First-principles data

Task: estimate the r²SCAN+SOC result for As_Sn (site 2 of 2) in ordered Sn0.25Si0.75 [P3m1] (site fraction 1/8).
Answer: substitution energy E_sub 0.08 eV

Task: estimate the r2SCAN result for Sn substituting for Bi in BiFeO3 [R-3] (1 in 8).
Answer: M_tot per cell 1 μ_B and largest atomic spin magnetic moment 4.060 μ_B

Task: estimate the HSE06+D3(BJ) result for a neutral B vacancy in VB2F8 [C2/m] (33-atom cell) (remark: doubtful).
Answer: computed max. energy gap near E_F 2.438 eV

Task: estimate the r2SCAN result for the (100) surface of Au3SbBi2 [Cmcm] (20.4 Å film).
Answer: work function 4.29 eV

Q: What does HSEsol give for ordered Mg0.5Zn0.5Se [P3m1]?
A: The computed max. energy gap near E_F is 2.628 eV and the computed energy of the lowest unoccupied state relative to the highest occupied state is 2.628 eV.

Experiment gives BaZnPb (P63/mmc) a = 4.801, c = 9.722 Å (diffraction).
Task: estimate the r2SCAN result for BaZnPb [P63/mmc].
Answer: unit-cell edge length a 4.820 Å and c 9.866 Å

Task: estimate the PET-OMat-S (machine-learned potential) result for Pb3ZnSTe3 [Amm2].
Answer: formation energy from the elements -0.40 eV/atom

Q: What does optB86b-vdW give for N_Se (next to 2 Ti and 1 Zr) in ordered Zr0.5Ti0.5Se2 [P2/m] (site fraction 1/16) (remark: doubtful: it includes the strain energy of another functional's geometry)?
A: The substitution energy E_sub is 0.38 eV.

Q: What does PBEsol give for v_Mo (q = 0) (next to 2 Mo and 6 Nb) in Nb2Mo3 [R-3m] (35-site supercell, μ_Nb at the Nb-rich limit)?
A: The E_f is 3.30 eV.

Q: What does r2SCAN give for Sr4Ag3AuBi4 [P-43m]?
A: The compression modulus is 44 GPa.

Q: What does r2SCAN give for the (001) surface of Na2Cu2ZrS4 [C2/m] (film thickness 13.0 Å)?
A: The E_vac − E_VBM is 2.67 eV.

Q: What does HISS give for the (001) surface of YAgS2 [P-421m] (film thickness 8.2 Å)?
A: The E_vac − E_VBM is 6.51 eV.

Task: estimate the r²SCAN+rVV10 result for a neutral P vacancy (site 2 of 4) in Ta3NbP4 [Pmm2] (32-atom cell).
Answer: N(E) within ~0.4 eV of E_F 0.272 states/eV per atom

Task: estimate the PBEsol result for P_S in FeSeS [P21/c] (site fraction 1/8) (remark: doubtful: the moment doesn't fit the electron count, so bands are partly filled on this k-mesh).
Answer: M_tot per cell 0.889 μ_B and largest atomic spin magnetic moment 0.402 μ_B

Task: estimate the PBEsol result for Sn_Ga in Ti4GaGeN2 [P-6m2] (site fraction 1/4) (remark: doubtful).
Answer: substitution energy E_sub 0.33 eV

Task: estimate the Stillinger-Weber (force field) result for Cd4Te3Se [Cm].
Answer: volume per atom 32.3 Å³/atom

Q: What does r²SCAN+rVV10 give for an ultrathin sheet of InSnCrF6 [P3] (2-layer slab) (remark: doubtful)?
A: The E_vac − E_VBM is 7.86 eV.

Task: estimate the PBEsol result for the (100) surface of Ga5Al7 [C2/m] (film thickness 13.1 Å).
Answer: work function 4.24 eV

Task: estimate the HSEsol result for the (100) surface of vanadium(IV) oxide [P-1] (film thickness 13.8 Å).
Answer: largest atomic spin magnetic moment 1.539 μ_B

Task: estimate the PBEsol result for W_Si in Co2FeSi [Fm-3m] (site fraction 1/8).
Answer: unit-cell edge length a 5.572 Å, doped-site bond distance d_avg, averaged over the 8 nearest neighbours 2.520 Å and change in cell volume per atom 1.180 %

Q: What does rVV10 give for ordered In0.5Ga0.5S0.5Te0.5 [R3m]?
A: The computed smallest valence-to-conduction band gap at the same k-point is 0.375 eV.

Task: estimate the r2SCAN result for Ba_Nb in M-yttrium orthoniobate (site fraction 1/4) (remark: doubtful: it includes the strain energy of another functional's geometry).
Answer: substitution energy E_sub 8.56 eV

Task: estimate the r2SCAN result for PtCoNiCu3 [Cm].
Answer: crystal density 11.54 g/cc, mean nearest-neighbor separation 2.467 Å, unit-cell edge length a 5.242 Å, cell parameter along the b axis 8.496 Å, c 6.641 Å and β (conventional cell) 101.5 °

Q: What does PET-OMat-S (machine-learned potential) give for Pt5Cu6Zn [Immm]?
A: The lowest zone-center optical phonon frequency (negative if imaginary) is 68.66 cm^-1.

Q: What does r2SCAN give for Zr2Pd4ZnAl [P-3m1]?
A: The N(E) within ~0.2 eV of E_F is 0.613 states/eV per atom.

Q: What does PBEsol give for Cr substituting for Sn in a sheet of WSnS4 (1 in 6) (remark: doubtful)?
A: The N(E) within ~0.4 eV of E_F is 0.367 states/eV per atom.

Task: estimate the PET-OMat-S (machine-learned potential) result for Fe12Al3Ga [Imm2].
Answer: volume per atom 12.1 Å³/atom

Task: estimate the PBEsol result for the (101) surface of Pt2Ag3 [I4/mmm] (film thickness 11.0 Å).
Answer: N(E) within ~0.2 eV of E_F 0.512 states/eV per atom

Q: What does LDA give for As_Ga (q = 0) (site 1 of 3) in In3Ga3As2Sb4 [P3m1] (36 atoms/cell) (remark: doubtful)?
A: The M_tot per cell is 0.300 μ_B and the largest atomic spin magnetic moment is 0.051 μ_B.

Task: estimate the PBEsol result for LiBaAlF6 [P312].
Answer: compression modulus 58 GPa

Task: estimate the r2SCAN result for CaPd3Au2 [P6/mmm].
Answer: unit-cell edge length a 5.395 Å and c 4.510 Å

Task: estimate the r2SCAN result for v_Sb (q = 0) in ordered In0.75Al0.25As0.75Sb0.25 [Pmm2] (32-atom supercell, elemental reference states).
Answer: E_f 3.20 eV